Q: What does r2SCAN give for ordered Cd₀.₅Zn₀.₅Ga in P4₂/mnm, no. 136?
A: The V/N is 20.3 Å³ per atom.

Q: What does r2SCAN+rVV10 give for Nb3PoBr3Cl4 in P3m1?
A: The V/N is 26.7 Å³ per atom.

Task: estimate the r2SCAN result for CaSiTeO₆ in P6̄c2, no. 188.
Answer: V/N 11.9 Å³ per atom

Q: What does r2SCAN give for GaAlSiO₄ in R3c, no. 161?
A: The V/N is 15.7 Å³ per atom.

Task: estimate the r2SCAN result for Mg₂PdSb in Fm3̄m, no. 225.
Answer: V/N 19.4 Å³ per atom

Q: What does r2SCAN+U give for FePt₂SbO₈ in Cmmm, no. 65?
A: The V/N is 11.0 Å³ per atom.

Q: What does r2SCAN give for NaNbO₂ in P6₃/mmc, no. 194?
A: The V/N is 10.9 Å³ per atom.
Measurements on it find a volume of 11.01 Å³/atom (diffraction).

Q: What does r2SCANh give for LiGaTi₂O₆ in R3, no. 146?
A: The V/N is 9.8 Å³ per atom.

Task: estimate the r2SCAN+rVV10 result for Li₂GeSe₃ in Imm2, no. 44.
Answer: V/N 23.2 Å³ per atom

Task: estimate the r2SCAN result for Sc₂MoTc₃ in P6₃/mmc, no. 194.
Answer: V/N 17.1 Å³ per atom

Task: estimate the r2SCAN+rVV10 result for KTlSe in P2₁/m, no. 11.
Answer: V/N 33.6 Å³ per atom

Task: estimate the r2SCAN+U result for Cu₂MnTi₂O₈ in Pmn2₁, no. 31.
Answer: V/N 10.6 Å³ per atom

Q: What does r2SCAN give for VOF3 in I41/a?
A: The V/N is 13.3 Å³ per atom.
As measured, VOF3 (P21/c) has a volume of 13.02 Å³/atom (183 K, diffraction).

Q: What does PBEsol give for La₂Si₂ON₄ in P2₁, no. 4?
A: The V/N is 13.6 Å³ per atom.

Q: What does r2SCAN+rVV10 give for Bi₂O₃ in Iba2, no. 45?
A: The V/N is 17.0 Å³ per atom.
In the lab, Bi2O3 (P-421c) shows a volume of 16.91 Å³/atom (diffraction).

Task: estimate the r2SCAN result for Nb₂VB₆ in R3̄m, no. 166.
Answer: V/N 8.9 Å³ per atom

Q: What does r2SCAN give for Ti₂Co in Fd3̄m, no. 227?
A: The V/N is 14.6 Å³ per atom.

Q: What does r2SCAN give for Pb₄MgS₅ in I4/m, no. 87?
A: The V/N is 25.1 Å³ per atom.

Task: estimate the r2SCAN result for RbTi₄Ge₄Te₄ in Cmmm, no. 65.
Answer: V/N 25.1 Å³ per atom

Task: estimate the r2SCAN result for Co2FeSi in Fm-3m.
Answer: V/N 11.0 Å³ per atom

Q: What does r2SCAN give for Mg₃Zr₁₂N₁₆ in Im3̄m, no. 229?
A: The V/N is 12.0 Å³ per atom.

Q: What does r2SCAN+rVV10 give for Ho₃AsSeS in C2/m, no. 12?
A: The V/N is 22.3 Å³ per atom.

Task: estimate the vdW-DF-cx result for PtS₂ in P3̄m1, no. 164.
Answer: V/N 17.6 Å³ per atom
Experiment gives PtS2 (P-3m1) a volume of 18.26 Å³/atom (diffraction).

Q: What does r2SCAN give for Mg8AlO in P3m1?
A: The V/N is 19.0 Å³ per atom.

Task: estimate the r2SCAN+U result for MgMnO₃ in Cmcm, no. 63.
Answer: V/N 9.0 Å³ per atom

Task: estimate the r2SCAN result for Sc₃CoGa₁₁ in P4/mmm, no. 123.
Answer: V/N 16.4 Å³ per atom

Q: What does r2SCAN+rVV10 give for Nb4C3Cl2 in P-3m1?
A: The V/N is 14.1 Å³ per atom.

Task: estimate the r2SCAN result for HgAs₂ in P4₃2₁2, no. 96.
Answer: V/N 26.4 Å³ per atom

Task: estimate the r2SCAN result for BaNiF₆ in R3̄m, no. 166.
Answer: V/N 13.5 Å³ per atom

Task: estimate the HSE06 result for Mn3TaO8 in Cmmm.
Answer: V/N 10.1 Å³ per atom

Q: What does r2SCAN give for Mo4N2H in I-4m2?
A: The V/N is 10.5 Å³ per atom.

Q: What does r2SCAN+U give for BeCoAlO4 in P4122?
A: The V/N is 8.1 Å³ per atom.